DFT results

Formula & Space group & System & experimental value & Theory & Remark & Result \\
\hline
SrCaHf2O6 & I-42m, no. 121 & - & - & DFT (r2SCAN) & - & calculated band gap 4.81 eV \\
Hf2PtSi2 & Immm, no. 71 & - & - & PET-OMat-S (machine-learned potential) & without LO-TO splitting & top optical phonon 458 cm-1 \\
LaPtSbO6 & P312, no. 149 & - & - & DFT (r2SCAN) & - & volume 14.0 Å³/atom \\
MnFePtNi5 & Amm2, no. 38 & - & - & DFT (r2SCAN) & - & volume 11.7 Å³/atom \\
Sc3Ga2N5 & I-4m2, no. 119 & -1.2% biaxial strain in the (001) plane & - & DFT (r2SCAN) & - & lattice constant a 3.301 Å; lattice constant c 24.10 Å; density 4.357 g/cm³; mean distance to the nearest neighbour 2.033 Å; shortest distance from N to its first shell of neighbours 1.976 Å; longest distance from N to its first shell of neighbours 2.094 Å \\
MgTe & F-43m, no. 216 & at 1.5 GPa & MgTe (P63mc) at ambient pressure: volume = 33.00 Å³/atom (diffraction) & BLYP & - & volume 34.3 Å³/atom \\
HgZn4SeTe4 & Cm, no. 8 & - & - & Stillinger-Weber (force field) & - & shear modulus (Hill average) 21.82 GPa; Young's modulus (Hill average) 58.07 GPa; Poisson's ratio (Hill average) 0.331; longitudinal speed of sound in a polycrystal 3.726 km/s; transverse speed of sound in a polycrystal 1.875 km/s; elastic Debye temperature 205.8 K \\
Mg3Pd2Zn & Cmmm, no. 65 & - & - & DFT (LDA) & - & density of states within about 0.2 eV of the Fermi level 0.329 states/eV per atom \\
CuAg3Cd2Ge2S4Se4 & C2, no. 5 & - & - & DFT (r2SCAN) & - & volume 23.8 Å³/atom \\
Ga4Al2PSb5 & R3, no. 146 & -3% biaxial strain in the (10-10) plane & - & DFT-PBEsol & - & energy relative to the unstrained cell 17.81 meV/atom; mean in-plane stress, positive in tension -3.473 GPa \\
Cr6C5 & C2/m, no. 12 & - & - & hybrid DFT (HSE06) & - & density of states within about 0.4 eV of the Fermi level 0.562 states/eV per atom \\
Ga8Pb & I4/mmm & on the lattice of Al8Pb & - & DFT (LDA) & - & calculated band gap 0.00 eV \\
MnNi5 & C2/m & - & - & MACE-MPA-0 (machine-learned potential) & - & lowest optical phonon at the zone centre (negative if imaginary) 121.0 cm⁻¹ \\
Zr3Ti3C2N4 & Pmm2, no. 25 & - & - & OFR2 & - & density of states within about 0.4 eV of the Fermi level 0.341 states/eV per atom \\
VSn3Se8 & P-3m1, no. 164 & - & - & TM & - & net moment 0.10 μB/atom \\
L12 TaRh3 & - & - & volume = 14.38 Å³/atom (diffraction) & sX-LDA & - & volume 13.9 Å³/atom \\